When trigonal VSSe (P3̄m1, No. 164) is calculated with PBE+D3(BJ), the mean atomic volume is 18.0 Å^3/atom.
When rhombohedral PtCoSi₄ (R3̄m, No. 166) (at 10 GPa) is calculated with PBEsol, the mean atomic volume is 13.4 Å^3/atom.
When hexagonal WMoSb₂I₂ (P6̄m2, No. 187) is calculated with rev-vdW-DF2, the mean atomic volume is 24.4 Å^3/atom.
Measurements on WO3 (P4/nmm) find a volume of 13.83 Å³/atom (diffraction). When tetragonal WO₃ (tungsten trioxide) (P4/nmm, No. 129) is calculated with PBE, the mean atomic volume is 14.3 Å^3/atom.
In experiments on unstrained RbZnF3 (P63/mmc), the volume is 14.50 Å³/atom (diffraction). We ran SevenNet-l3i5 (machine-learned potential) on cubic perovskite rubidium zinc fluoride ((111)-plane biaxial strain: +0.5%) and found that its mean atomic volume is 14.8 Å^3/atom.
When In2GaAs3 (Cm) (Cm order) is calculated with PBE, the mean atomic volume is 27.6 Å^3/atom.
We ran r²SCAN+rVV10 on rhombohedral AsBN₂ (R3m, No. 160) and found that its mean atomic volume is 12.2 Å^3/atom.
We ran SevenNet-0 (machine-learned potential) on rhombohedral Mg₂ZrGeO₆ (R3, No. 146) and found that its mean atomic volume is 11.0 Å^3/atom.